First-principles data

compound, space group, system, theory, volume [Å³/atom], experimental value
Ba2 O6 Os1 Sc1, P4/mmm, -, DFT (r2SCAN), 13.6, -
Fe1 Hf1 P1, P-62m, NM calculation, DFT (r2SCAN), 13.4, -
LaB2O4Cl, P-1, -, DFT (PBEsol), 13.3, volume = 13.53 Å³/atom (diffraction)
disodium hexachloropalladate, R-3, -, DFT (r2SCAN), 24.1, -
monocalcium ferrite, Cmcm, -, DFT (r2SCAN), 10.6, -
nickel(IV) fluoride, C2/m, -, DFT (r2SCAN), 11.3, -
Cd4 Mg2 Na3 P5, P3m1, -, DFT (r2SCAN), 22.2, -
LaB2N3, P21, -, DFT (r2SCAN), 12.3, -